Computed values

compound & symmetry & case & experimental value & theory & remark & result \\
\hline
B2 HfPt & Pm-3m & - & volume 16.85 Å³/atom (diffraction) & DFT (r2SCAN) & - & volume per atom 18.1 Å3/atom \\
PbB₂GeO₆ & R3̄ & -1.5% biaxial strain in the (0001) plane, other dimensions held & - & DFT-PBE & - & mean biaxial stress (tension positive) -5.710 GPa \\
ferroelectric LiTaO3 & R3c & +1.5% uniaxial strain along [11-20] & - & DFT (r2SCAN) & - & energy relative to the unstrained structure 1.551 meV/atom; stress along the uniaxial loading direction (positive for tension) 3.135 GPa \\
rutile TiO₂ & P4₂/mnm & +3% shear strain between [100] and [001] & unstrained TiO2 (rutile, P42/mnm): band gap 3.02 eV (direct) & GW (G0W0@PBE) & - & computed band-gap energy 3.03 eV \\
galena (PbS) & Fm-3m & - & highest zone-centre phonon 65.04 cm⁻¹ (300 K, zone-centre TO phonon) & DFT (r2SCAN) & without LO-TO splitting & highest Γ-point phonon frequency 65 1/cm \\
TaMo₃N₄ & C2/m & - & - & DFT-PBE & doubtful: it includes the strain energy of another functional's geometry & E_form -0.57 eV atom⁻¹ \\
CuPt-ordered InGaP2 & R3m & -2.4% biaxial strain in the (10-10) plane & - & PET-OMat-S+D3(BJ) (machine-learned potential) & - & energy relative to the unstrained structure 11.42 meV/atom; mean biaxial stress (tension positive) -3.433 GPa \\
rhombohedral Bi & R3̄m & +3% shear strain between [1-100] and [0001] & - & DFT (LDA) & - & energy relative to the unstrained structure 1.698 meV/atom; shear stress 0.573 GPa \\
wurtzite-derived ZnSiN₂ & - & -1.5% uniaxial strain along [100] & - & HSE06@PBE & - & computed minimum direct energy gap 5.160 eV \\
CdSc₂S₄ & I4̄ & - & - & DFT-PBEsol & - & me* 0.79 m0 \\
Ta₂O₅ & I4/mmm & - & - & SevenNet-0 (machine-learned potential) & - & energy relative to the C2/c phase 90.87 meV/atom \\
PbSn & I4̄m2 & - & - & PET-MAD-S 1.6 (machine-learned potential) & - & lowest q = 0 optical phonon frequency ν_opt (minus sign if imaginary) 29.08 1/cm \\
BaSb₂Te₄ & - & sheet & - & hybrid DFT (HSE06) & - & computed band-gap energy 1.27 eV \\
ordered Al₀.₅Ga₀.₅N & P3m1 & - & - & HSEsol & - & computed band-gap energy 3.99 eV \\
Cd3Mn2Te5 & R-3m & +2.25% uniaxial strain along [11-20] & - & MACE-MPA-0 (machine-learned potential) & not the ground state & energy relative to the unstrained structure 1.937 meV/atom; stress along the uniaxial loading direction (positive for tension) 1.000 GPa \\
InAlAsSb & Pmm2 & at 2 GPa & - & rSCAN & - & electronic density of states near the Fermi level (within about 0.2 eV) 0.359 states/eV per atom \\
ordered ZnS₀.₅Se₀.₅ & R3m & - & - & PET-OMat-S+D3(BJ) (machine-learned potential) & - & energy relative to the Cm phase 6.46 meV/atom \\
HfScAuGa & F-43m & - & - & DFT-PBE & - & E_form -0.51 eV atom⁻¹ \\
Ba₂CoAlF₉ & P2₁ & - & - & PBE+U & - & volume per atom 14.7 Å3/atom \\
Tl₂CdSnTe₄ & I4̄2m & -0.75% uniaxial strain along [110] & - & DFT-PBE & - & orientationally averaged effective hole mass (harmonic average) 0.434 m0; energy relative to the unstrained structure 0.180 meV/atom; stress along the uniaxial loading direction (positive for tension) -0.198 GPa \\
MnBi & P6₃/mmc & -1.2% biaxial strain in the (0001) plane & unstrained MnBi (P63/mmc): volume 24.50 Å³/atom (diffraction) & rVV10 & - & volume per atom 23.4 Å3/atom \\
AlSb & - & - & band gap 1.63 eV (zincblende) & DFT-PBE & - & computed band-gap energy 1.24 eV \\
Mn3FeNi4 & P4/mmm & -1% biaxial strain in the (001) plane & - & PET-OMat-S (machine-learned potential) & - & energy relative to the unstrained structure 0.550 meV/atom; mean biaxial stress (tension positive) -0.761 GPa \\
ZrPdSn & F4̄3m & +1.5% biaxial strain in the (111) plane & - & DFT (r2SCAN) & without LO-TO splitting & highest Γ-point phonon frequency 195 1/cm \\